Calculated properties

At the DFT (PBE) level, La2Fe3Ge5 (Ibam, orthorhombic) shows a lattice parameter a of 9.905 Å, a lattice parameter b of 12.40 Å and a c lattice constant of 5.837 Å.
According to DFT (PBE), RuRh2Co2 (I4/mmm, tetragonal) (remark: doubtful: it includes the strain energy of another functional's geometry) has a formation energy of 0.07 eV per atom.
At the DFT (PBE) level, SnGe2SiO8 (Pmmm, orthorhombic) shows a longest Si bond length in the first coordination shell of 1.889 Å.
According to GW (G₀W₀@PBEsol), Sr2PdO3 (Immm, orthorhombic) (ε_biax = +1.5% in the (100) plane) (remark: doubtful: the step to a band edge, which was taken from another method's bands, may not hold here) has a calculated energy band gap of 1.49 eV.
At the PET-OMat-S (machine-learned potential) level, Al5N3P2 (R-3m, rhombohedral) shows a Hill-averaged shear modulus G_H of 75.89 GPa, a Hill Young's modulus E_H of 197.0 GPa, an elastic stiffness coefficient c11 of 238.7 GPa, an elastic stiffness coefficient c12 of 136.8 GPa, an elastic stiffness coefficient c13 of 90.01 GPa and an elastic stiffness coefficient c33 of 358.4 GPa.
At the DFT (PBE) level, hexagonal CsMgCl3 (biaxially strained by -3.6% in the (0001) plane, cell otherwise fixed) shows a strain energy of 9.678 meV atom⁻¹ and an average in-plane stress (tensile positive) of -1.453 GPa.
At the PBEsol+D3 level, RbMg2AsSe (I-4m2) (-1.5% biaxial strain in the (001) plane) shows a calculated energy band gap of 0.69 eV.
At the DFT (PBE) level, Rb3HgCr2Ge2 (Pmmn, orthorhombic) shows a formation energy of 0.40 eV per atom.
At the DFT (PBEsol) level, LiScSTe (Pmm2, orthorhombic) shows an incompressibility of 55 GPa.
At the DFT (PBE) level, KHg2 (Imma, orthorhombic) shows a calculated energy band gap of 0.00 eV. In experiments on KHg2 (Imma), the band gap is 0 eV (a metal, no gap).
At the DFT (PBEsol) level, Na5LiS6 (Amm2) shows a longest S bond length in the first coordination shell of 2.164 Å.
According to r2SCAN+rVV10, Pb2Si2CGe3 (Pm, monoclinic) (remark: doubtful: it includes the strain energy of another functional's geometry) has a formation energy of 0.40 eV per atom.
At the MACE-MPA-0+D3(BJ) (machine-learned potential) level, K3Cl2Br (P3m1, trigonal) shows a cell volume per atom of 32.7 Å^3/atom.
According to DFT (PBE), CoNiCu (P3m1) (-1% uniaxial strain along [1-100]) has a calculated energy band gap of 0.00 eV.
According to DFT (PBEsol), InB2AlP4 (Amm2, orthorhombic) (+1% uniaxial strain parallel to [001]) has a longest B bond length in the first coordination shell of 2.085 Å and an average lateral strain of -0.302 %.
According to DFT (r2SCAN), β-SrSi2 (I41/amd) (+2.4% uniaxial strain along [001], other dimensions held) has a density of states within about 0.2 eV of the Fermi energy of 0.290 states/eV per atom, a strain energy of 5.947 meV atom⁻¹ and a longitudinal stress in uniaxial tension (+) or compression (−) of 3.499 GPa.
According to DFT (PBEsol), SnPbSe2 (R-3m, rhombohedral) (ε_biax = -3.6% in the (10-10) plane) has a strain energy of 20.33 meV atom⁻¹ and an average in-plane stress (tensile positive) of -3.304 GPa.
At the DFT (PBE) level, NaSbSeTe (P3m1, trigonal) (remark: doubtful: it relaxed to a cell whose proportions differ from the given one's by over 8%) shows a formation energy of -0.39 eV per atom.
According to PET-MAD-S 1.6 (machine-learned potential), ZrGe3O8 (P-4m2, tetragonal) has a cell volume per atom of 11.4 Å^3/atom.
According to DFT (LDA), AlB2-type NbB2 (-1% uniaxial strain parallel to [0001]) has a calculated energy band gap of 0.00 eV. As measured, unstrained NbB2 (P6/mmm) has a band gap of 0 eV (a metal, no gap).
At the PET-OMat-S (machine-learned potential) level, PtAu2 (Cmcm, orthorhombic) shows a cell volume per atom of 17.1 Å^3/atom.
According to hybrid DFT (HSE06), PrN (Fm-3m, cubic) has a calculated energy band gap of 0.00 eV. Experimentally, PrN (Fm-3m) has a smallest direct gap of 1.03 eV (optical absorption edge).
At the DFT (PBE) level, ScGaAl2N4 (Pm, monoclinic) shows a Debye temperature Θ_D from the average sound velocity of 663.1 K.
At the DFT (PBE) level, TaSbO5 (I4mm, tetragonal) shows a formation energy of -1.75 eV per atom.
According to revTPSS, an isolated sheet of Ge2SSe (strained +2.4% along both in-plane axes) has an ionization potential of 5.08 eV.
At the GFN1-xTB (tight binding) level, Ti8N5 (P-4m2, tetragonal) (ε_biax = +0.75% in the (100) plane) shows a strain energy of 0.883 meV atom⁻¹ and an average in-plane stress (tensile positive) of 1.408 GPa.
According to PW91, ScGaSb2 (P3m1, trigonal) has a calculated energy band gap of 0.39 eV.
According to PET-OMat-S (machine-learned potential), NaScZn4As4 (P2/m, monoclinic) has an incompressibility of 59 GPa.
According to PBE+rVV10L, NaNbO3 (R3m, rhombohedral) (uniaxially strained by +1.6% along [0001], zero transverse strain) has a calculated E_g^dir of 3.466 eV. Experiment gives unstrained NaNbO3 (Pbcm) a smallest direct gap of 4.45 eV (295 K, spectroscopic ellipsometry).
At the DFT (r2SCAN) level, ScAlO3 (Cm, monoclinic) (-2.4% uniaxial strain parallel to [100]) shows a cell volume per atom of 10.6 Å^3/atom. Experiment gives unstrained ScAlO3 (Pnma) a volume of 9.30 Å³/atom (293 K, diffraction).
According to DFT (PBE), HfZrTiGeO8 (I-4, tetragonal) (ε_biax = +2% in the (001) plane) has a lattice parameter a of 5.044 Å, a c lattice constant of 10.41 Å, a crystal density of 6.499 g/cc, a mean nearest-neighbor separation of 1.901 Å, a shortest Hf–neighbor distance in the first coordination shell of 2.154 Å and a longest Hf bond length in the first coordination shell of 2.289 Å.
According to MACE-MPA-0 (machine-learned potential), LaLuAl2O6 (Imm2, orthorhombic) (ε_biax = -1.5% in the (100) plane) has a cell volume per atom of 10.5 Å^3/atom.